Simulation summary

compound	symmetry	functional	average volume per atom [Å3/atom]	measured
CdTeMoO6	P-421m	r²SCAN+D3(BJ)-ATM	14.0	volume 14.05 Å³/atom (diffraction)
KLaZrTiO<sub>6</sub>	I-4	AM05	12.7	-